crystal, space group, system, theory, result, experiment
TaTiC, "R3m, rhombohedral", -, GGA-PBEsol, "density of states within about 0.2 eV of the Fermi level 0.669 states/eV per atom; mean Fermi velocity 3.613 10⁵ m/s; Drude plasma energy (mean over directions) 4.583 eV; Drude plasma energy (in the basal plane) 4.304 eV; Drude plasma energy (along c) 5.096 eV; resistivity times mean free path, ρλ (mean over directions) 10.10 10⁻¹⁶ Ω m²", -
Ru2FeSn, Fm-3m, -, GGA-PBE, elastic Debye temperature 386.9 K, -
NbVCN, "R3m, rhombohedral", -, GGA-PBEsol, density 7.208 g/cm³; mean distance to the nearest neighbour 2.098 Å; lattice constant a 3.032 Å; lattice constant c 14.75 Å; mean distance from the V site to its 6 nearest neighbours 2.104 Å, -
Hg3S2Se, "C2, monoclinic", -, LDA, mean electron effective mass 0.96 electron masses, -
WNbTa4CN5, "Pm, monoclinic", "+2.25% uniaxial deformation along [010], cell otherwise fixed", GGA-PBE, mean distance to the nearest neighbour 2.085 Å; shortest distance from W to its first shell of neighbours 2.014 Å; longest distance from W to its first shell of neighbours 2.027 Å, -
ferroelectric lithium metatantalate, -, uniaxially strained by -0.5% along [11-20], PBE0@PBE, computed band gap 6.3 eV, unstrained LiTaO3 (R3c): band gap 4.8 eV
GePb2C3, "P3m1, trigonal", -, rev-vdW-DF2, volume 17 Å³ per atom, -
delafossite copper(I) aluminate, "R-3m, rhombohedral", -, GGA-PBE, formation energy -2.1 eV per atom, -
YTaO4, P-4m2, at 10 GPa, GW (G0W0 from PBE), computed smallest direct gap 4.197 eV, YTaO4 (C2/c) at ambient pressure: band gap 5.0 eV (transmittance)
α-cristobalite silicon(IV) oxide, "P41212, tetragonal", -, GGA-PBEsol, energy relative to the P1 structure -35.66 meV/atom, -
PtCoFeTi, "P4mm, tetragonal", uniaxially strained by +1% along [110], GGA-PBE, volume 14 Å³ per atom, -
ZrGeO4 (zirconium orthogermanate), "P-4m2, tetragonal", -, LDA, mean electron effective mass 0.27 electron masses, -
Zr2GaAgO6, "P4/mmm, tetragonal", -, MACE-MPA-0 (machine-learned potential), formation energy -2.0 eV per atom, -
Ga2In2PAs3, "R3m, rhombohedral", -, GGA-PBEsol, volume 25 Å³ per atom, -
Ni6CoFe, "P4/mmm, tetragonal", -, PW91, net magnetic moment 1.0 μB per atom, -
SnSi2O6, "C222, orthorhombic", "+2% uniaxial deformation along [010], cell otherwise fixed", LDA, "energy relative to the unstrained cell 1.584 meV/atom; uniaxial stress, positive in tension 1.875 GPa", -